Calculated properties

We ran PET-OMat-S (machine-learned potential) on NbS2 (niobium disulphide) [P-3m1, trigonal] (remark: doubtful: it includes the strain energy of another functional's geometry) and found that its E_form is -0.97 eV/atom. Experimentally, NbS2 (phase not stated) has a formation enthalpy of -356 kJ/mol (298.15 K).
We ran DFT-PBE on CaMnO3 (calcium manganate) [Pnma, orthorhombic] (FM state) and found that its magnetic moment per atom is 0.60 μ_B/atom.
We ran DFT-PBE on NaYbTe2 [R-3m] (remark: 4f levels left out) and found that its hole eff. mass (directional harmonic avg.) is 0.307 m0.
When CsBe2BO3F2 [R32, rhombohedral] is calculated with DFT-PBEsol, the calculated bandgap is 5.84 eV. In the lab, CsBe2BO3F2 (R32) shows an optical gap of 8.23 eV (UV absorption edge).
We ran DFT-PBE on LaMnAu2 [P4/mmm] (+2% biaxial strain in the (001) plane, other dimensions held) and found that its electronic DOS in a window of about ±0.2 eV centered on the Fermi energy is 0.698 states/eV per atom, its average Fermi velocity is 4.185 10⁵ m/s, its spin polarization near E_F is -27.45 % and its maximum local spin moment is 3.998 μ_B.
When WMoAl10 [P312, trigonal] (P = 4 GPa) is calculated with DFT-PBE, the atomic volume is 15.0 Å^3/atom.
We ran WC on HfZrSi2 [P2_1/m, monoclinic] (+0.5% biaxial strain parallel to (001)) and found that its atomic volume is 17.2 Å^3/atom.
When Mo2S3Se [P3m1, trigonal] (under uniaxial strain of +3.6% in the [1-100] direction) is calculated with PET-MAD-S 1.6+D3(BJ) (machine-learned potential), the strain energy is 13.92 meV atom⁻¹ and the uniaxial stress (tension positive) is 6.584 GPa.